Task: estimate the DFT-HSE06 result for monoclinic N2 Nb1 O2 Ta1 in P2₁, no. 4.
Answer: calculated band-gap energy 2.9 eV

Q: What does HSEsol give for orthorhombic Ag1 In1 S1 Se1 in I2₁2₁2₁, no. 24?
A: The calculated band-gap energy is 1.1 eV.

Q: What does GW (G₀W₀@r2SCAN) give for rhombohedral Rb1 S2 Y1 in R-3m, no. 166 (start: r²SCAN)?
A: The calculated band-gap energy is 4.1 eV.
In the lab, Rb1 S2 Y1 (R-3m) shows a band gap of 4.04 eV (doped, band edge in photoluminescence excitation).

Task: estimate the evGW0 result for tetragonal Ag1 Cd1 In1 S3 in I-42d, no. 122.
Answer: calculated band-gap energy 1.8 eV